tetragonal InBa<sub>5</sub> [No. 123], under biaxial strain of -2.4% in the (100) plane by HSE12 -> calculated E<sub>gap</sub> 0.00 eV
zircon-type hafnium silicate by hybrid DFT (HSE06) -> calculated E<sub>gap</sub> 7.24 eV [experiment: HfSiO4 (amorphous): band gap = 6.0 eV]
r-boron nitride [No. 160] by MN12-SX -> calculated E<sub>gap</sub> 5.40 eV [experiment: optical gap = 5.95 eV (3-layer polytype, 8 K, micro-photoluminescence)]
SbTe5 [P2/m] by DFT (PBEsol) -> calculated E<sub>gap</sub> 0.00 eV
rhombohedral HgMg<sub>3</sub>Te<sub>4</sub> [No. 160] by r²SCAN+rVV10 -> calculated E<sub>gap</sub> 1.05 eV
tetragonal Al<sub>4</sub>InPt<sub>5</sub> [No. 123] by hybrid DFT (HSE06) -> calculated E<sub>gap</sub> 0.00 eV
rhombohedral Cu<sub>2</sub>TeBr<sub>6</sub> [No. 148] by DFT (LDA) -> calculated E<sub>gap</sub> 1.14 eV
hexagonal Rh<sub>2</sub>Ge [No. 189], at the lattice parameters of Pd<sub>2</sub>Ge by HISS -> calculated E<sub>gap</sub> 0.00 eV
tetragonal Ta<sub>8</sub>Ge<sub>3</sub>C [No. 89] by hybrid DFT (HSE06) -> calculated E<sub>gap</sub> 0.00 eV
tetragonal Al<sub>4</sub>Pd<sub>5</sub>Ag [No. 123] by DFT (r2SCAN) -> calculated E<sub>gap</sub> 0.00 eV
monoclinic AlGaS<sub>2</sub>Se [No. 8], +1% biaxial strain in (100), no Poisson relaxation by GW (G₀W₀@HSE06) -> calculated E<sub>gap</sub> 3.63 eV
trigonal SnPb<sub>2</sub>STe<sub>2</sub> [No. 156], under biaxial strain of +1.6% in the (0001) plane by DFT (PBEsol) (remark: doubtful: the gap is so narrow that the bands may be crossed or inverted) -> calculated E<sub>gap</sub> 0.14 eV
orthorhombic ZrMnCu<sub>2</sub>Se<sub>4</sub> [No. 38], at the lattice parameters of Cu<sub>2</sub>MnZrS<sub>4</sub> by DFT (PBEsol) -> calculated E<sub>gap</sub> 0.44 eV
rhombohedral boron subphosphide (B<sub>6</sub>P) [No. 166], under 10 GPa pressure by HSEsol (remark: doubtful: the k-points may have missed a band edge, or a crossing of bands) -> calculated E<sub>gap</sub> 3.39 eV [experiment: B6P (rhombohedral, R-3m) at ambient pressure: band gap = 3.4 eV (298 K, indirect)]
hexagonal Sc<sub>2</sub>AsSe [No. 194], at the lattice parameters of Sc<sub>2</sub>AsTe by HISS -> calculated E<sub>gap</sub> 0.00 eV
monoclinic Au<sub>2</sub>CaSiSTe<sub>3</sub> [No. 8] by evGW@r²SCAN -> calculated E<sub>gap</sub> 1.50 eV
tetragonal Nb<sub>3</sub>W<sub>5</sub> [No. 115] by hybrid DFT (HSE06) -> calculated E<sub>gap</sub> 0.00 eV
trigonal Sn<sub>2</sub>ZrS<sub>3</sub>Se<sub>3</sub> [No. 156] by r²SCAN+D3(BJ)-ATM -> calculated E<sub>gap</sub> 0.79 eV
CaMgW2O8 [I-4] by TASK -> calculated E<sub>gap</sub> 4.67 eV
monoclinic copper(I) sulfide (Cu<sub>2</sub>S) [No. 12] by HSEsol -> calculated E<sub>gap</sub> 0.55 eV [experiment: Cu2S (chalcocite, P21/c): band gap = 1.2 eV (direct)]
hexagonal zinc telluride [No. 186] by hybrid DFT (HSE06) -> calculated E<sub>gap</sub> 2.28 eV [experiment: ZnTe (P63mc): band gap = 2.3 eV (nanostructure, micro-photoluminescence of single nanowires at room temperature)]
AsFCl₂ [Cm, monoclinic] by TASK -> calculated E<sub>gap</sub> 4.55 eV
tetragonal yttrium niobate (YNbO<sub>4</sub>) [No. 141], at the lattice parameters of YVO<sub>4</sub> by r²SCANh -> calculated E<sub>gap</sub> 5.63 eV [experiment: unstrained YNbO4 (monoclinic fergusonite, C2/c): band gap = 4.55 eV (powder, UV-vis diffuse reflectance)]
orthorhombic Cs<sub>3</sub>FrBr<sub>4</sub> [No. 65], under biaxial strain of -2.25% in the (010) plane by DD-RSH-CAM -> calculated E<sub>gap</sub> 7.44 eV